[SevenNet-0 (machine-learned potential)] In6P4SbAs (Cm), +3% biaxial strain in the (010) plane: average volume per atom = 29.5 A^3/atom
[HSE06] KSnGaF6 (P312) (remark: doubtful: it includes the strain energy of another functional's geometry): formation energy per atom = -2.59 eV/atom
[HSE06] La4GaPS2 (P2/m): formation energy per atom = -1.76 eV/atom
[r2SCAN] K2LiGaF6 (Fm-3m): average volume per atom = 12.4 A^3/atom
[SevenNet-0 (machine-learned potential)] Sc5SbAs4 (Immm): softest optical mode frequency at q = 0 (negative if unstable) = 34.95 cm^-1
[PBEsol] RbKH2Cl4 (I422): G_VRH = 7.51 GPa, aggregate Young's modulus Y (VRH) = 19.29 GPa, max. Γ phonon freq. (computed cell) = 993.8 cm^-1, KHCl2–RbHCl2 mixing energy (I4/mcm endmembers as reference) = 2.993 meV/atom, Poisson's ratio (Hill) = 0.284, longitudinal acoustic velocity (polycrystalline average) = 3.305 km s⁻¹
[PBEsol] RbLiWO4 (I-4), -2.4% uniaxial strain along [001]: elastic strain energy = 0.658 meV/atom, tension-positive uniaxial stress = -0.497 GPa
[LAK] VW (Cmme), on the lattice of TaW: density of states within about 0.2 eV of the Fermi energy = 1.063 states/eV per atom, Fermi-surface average of vF = 3.557 10⁵ m/s
[BEEF-vdW] AgCuGa4 (P4/mmm): calculated band gap = 0.00 eV
[PBEsol] Hg2AlGa3Se4 (Cm) (remark: doubtful): ⟨ε∞⟩ = 8.181, polarization-averaged long-wavelength refractive index = 2.860
[r2SCAN] antiperovskite Cu3ZnN: formation energy per atom = 0.28 eV/atom
[BEEF-vdW] FeCo2Mg4 (I4/mmm): formation energy per atom = 0.29 eV/atom
[r2SCAN] LaSi2 (P63mc): basal-plane resistivity due to electron-phonon scattering at room temperature = 25.46 μΩ cm, phonon contribution to the c-axis resistivity at room temperature = 46.45 μΩ cm, electron-phonon coupling constant λ = 0.510, electron mean free path λ (300 K) = 5.339 nm; vs experiment: LaSi2 (tetragonal, I41/amd): resistivity 236 μΩ cm; LaSi2 (tetragonal, ThSi2 type, I41/amd): resistivity 273 μΩ cm
[r2SCAN] MgAs2 (Pna21): static εr = 9.4
[PBEsol] CaLiBi (I4/mmm) (remark: without LO-TO splitting): maximum zone-center phonon frequency (no LO-TO splitting) = 295 cm^-1
[rSCAN] Heusler YCu2In (Fm-3m): average volume per atom = 17.9 A^3/atom; vs experiment: volume 17.98 Å³/atom (diffraction)
[revTPSS] Cd2MgSeTe2 (Imm2): hole effective mass (harmonic mean over directions) = 0.277 m₀
[PBEsol] AuCu I, -0.8% uniaxial strain along [001] (remark: doubtful: the k-mesh, or the interpolation on it, may be too coarse): elastic strain energy = 0.405 meV/atom, tension-positive uniaxial stress = -0.733 GPa
[AM05] LaPdSb (F-43m): softest optical mode frequency at q = 0 (negative if unstable) = 114.7 cm^-1
[LDA] RbLaO2 (R3m): CBM effective mass = 0.49 m₀
[PBEsol] Rh3Sn (I4/mmm) (remark: without LO-TO splitting): maximum zone-center phonon frequency (no LO-TO splitting) = 226 cm^-1
[revM06] K2SeS (P63mc), +1.5% biaxial strain in the (0001) plane: calculated Eg (direct) = 3.865 eV
[AM05] CaMgSF2 (P4mm) (remark: doubtful): hole effective mass (harmonic mean over directions) = 0.812 m₀
[r2SCAN] Lu4N2TeSSe (Cm) (remark: doubtful): hole effective mass (harmonic mean over directions) = 0.438 m₀